Pb<sub>2</sub>GeSiO<sub>8</sub> [No. 35] / SevenNet-l3i5 (machine-learned potential) / bulk modulus: 132 GPa
HfZrS<sub>4</sub>, ultrathin sheet, +3.6% uniaxial strain along the shortest lattice vector, other dimensions fixed / r2SCAN / ionization potential: 6.8 eV
Pb<sub>2</sub>ZrSnO<sub>6</sub> [No. 38] / PET-OMAD-S (machine-learned potential) / energy relative to the Imm2 order: 14.16 meV/atom
Ca2TiVO6 [P4/mmm] / SevenNet-l3i5 (machine-learned potential) (remark: without LO-TO splitting) / highest zone-center phonon frequency: 673 cm⁻¹
SiGe<sub>5</sub>N<sub>8</sub> [No. 6] / optB86b-vdW / mean electron effective mass: 0.27 electron masses
ScTaO<sub>4</sub> [No. 30], ε_[001] = -1.6%, uniaxial / PBE / volume: 12 Å³ per atom
CaNi<sub>2</sub> [No. 227], in the CaPd<sub>2</sub> lattice / AM05 / net magnetic moment: 0.1 μB per atom
CoNi<sub>3</sub>Ge<sub>2</sub>Si<sub>2</sub> [No. 6] / PET-MAD-S 1.6 (machine-learned potential) / volume: 12 Å³ per atom
W<sub>2</sub>MoO<sub>9</sub> [No. 164] / MACE-MPA-0 (machine-learned potential) / shear modulus (Hill average): 109.9 GPa / Young's modulus (Hill average): 278.6 GPa / elastic constant C11: 340.4 GPa / elastic constant C12: 100.0 GPa / elastic constant C13: 158.5 GPa / elastic constant C33: 282.1 GPa
1T-PdTe<sub>2</sub> / PBE / volume: 26 Å³ per atom [expt.: volume 23.90 Å³/atom (113 K, diffraction)]
Cu<sub>2</sub>HgPbTe<sub>4</sub> [No. 121] / revPBE+D3(BJ) (remark: doubtful: it includes the strain energy of another functional's geometry) / formation energy: 0.0 eV per atom
GeSnS<sub>2</sub>Se<sub>2</sub>, ultrathin sheet, uniaxially strained by -1.2% along a shortest lattice vector / LDA (remark: doubtful: the gap is so narrow that the bands may be inverted) / hole mass (harmonic mean over directions): 0.411 m_e